| Formula | Symmetry | Case | experiment | Theory | Remark | Result |
|---|---|---|---|---|---|---|
| CaNiO2 | P4/mmm | - | - | hybrid DFT (HSE06) | - | calculated band gap 3.85 eV |
| tantalum niobium carbide (TaNbC2) | Pm, #6 | - | - | PET-MAD-S 1.6 (machine-learned potential) | - | bulk modulus 236 GPa |
| BaLiBi intermetallic | P6_3/mmc, #194 | - | a = 4.992 Å (single crystal, 200 K, single-crystal X-ray diffraction) | DFT-PBEsol | - | density 6.090 g/cm³; mean distance to the nearest neighbour 3.129 Å; lattice constant a 4.972 Å; lattice constant c 8.998 Å; mean distance from the Li site to its 3 nearest neighbours 2.870 Å |
| La6Mn2InGaS14 | P3 | spins ferromagnetic | - | r2SCAN+rVV10 | - | volume 23.2 Å³ per atom |
| NbVN2 | Pmm2 | +1% uniaxial strain along [010] | - | DFT (r2SCAN) | - | lattice constant a 2.767 Å; lattice constant b 2.889 Å; lattice constant c 4.908 Å; density 7.276 g/cm³; mean distance to the nearest neighbour 2.132 Å; shortest distance from N to its first shell of neighbours 2.106 Å |
| InAl3N3Sb | Cm, #8 | - | - | PET-OMat-S (machine-learned potential) | - | lowest optical phonon at the zone centre (negative if imaginary) 53.15 cm⁻¹ |
| YbOCl | R-3m | -3% uniaxial strain along [11-20] | - | r2SCAN+D3(BJ) | 4f levels left out | calculated smallest direct gap 5.579 eV |
| copper gallium nitride (Cu4Ga2N) | I4_1/amd, #141 | - | - | PET-MAD-S 1.6 (machine-learned potential) | doubtful: it relaxed to a cell whose proportions differ from the given one's by over 8% | bulk modulus 121 GPa |